Simulation summary

crystal  space group  theory  volume [Å³ per atom]  observed
Zr2Ni2AlBi  I-42d  DFT-r2SCAN  18.8  -
YNiIO6  P312  DFT-r2SCAN  12.3  -
C9H13Cl2N3O4PtS  P-1  r2SCAN+rVV10  11.2  -
C6H18B10O2  P-1  r2SCAN+rVV10  8.4  volume 9.27 Å³/atom (293 K, diffraction)
Cs8OCl3F3  R-3m  r2SCAN+rVV10  34.4  -
Ra2PtH4  I4/mmm  DFT-r2SCAN  19.1  -
MgPdPt4As  P4/mmm  DFT-r2SCAN  15.8  -
Fe2CoSn3  Cmmm  DFT-r2SCAN  18.2  -
Pd5AgP2  Immm  DFT-r2SCAN  15.7  -
MoRh3Zn2  P4/mmm  DFT-r2SCAN  13.7  -
Mg2Pd9Cu  P4/mmm  DFT-r2SCAN  14.8  -
La2Au4InGe3  P-4m2  DFT-r2SCAN  21.7  -
GdCrON  Pca21  DFT-r2SCAN  13.4  -
MgRh8  I4/mmm  DFT-r2SCAN  14.0  -
SrPt2Au3  P6/mmm  DFT-r2SCAN  20.2  -
TmRuSi  Pnma  DFT-r2SCAN  17.2  -
Ca6AuN3Br2  P-3m1  DFT-r2SCAN  20.3  -
RbAgCdSe2  Cmme  r2SCAN+rVV10  28.6  -
Th2Ni4ZnSi3  P-4m2  DFT-r2SCAN  15.8  -
Ir5Zn2SiB2  P4/mbm  DFT-r2SCAN  12.4  -
Mn3Pd4Ge  I4/mmm  DFT-r2SCAN  14.8  -
Rb2MgSe2  Ibam  r2SCAN+rVV10  33.1  -
MgGaAlTeSe3  P1  r2SCAN+rVV10  26.8  -
K2NbBr6  P2_1/c  r2SCAN+rVV10  31.3  -
Cd2PdF8  C2/m  DFT-r2SCAN  13.5  -
Sc3Co2Ge7  Cmmm  DFT-r2SCAN  16.7  -
YAuAl4  Cmcm  DFT-r2SCAN  18.7  -
C12H10ClNO2Ru  P-1  r2SCAN+rVV10  9.9  -
NaICl3  C2/m  r2SCAN+rVV10  26.3  -
Ba6Sr2RhPt  Fm-3m  DFT-r2SCAN  50.1  -
Pb4MnSb6S14  P21/c  DFT-r2SCAN  25.3  volume 24.42 Å³/atom (diffraction)
TiFe4Si3  P4/mmm  DFT-r2SCAN  10.7  -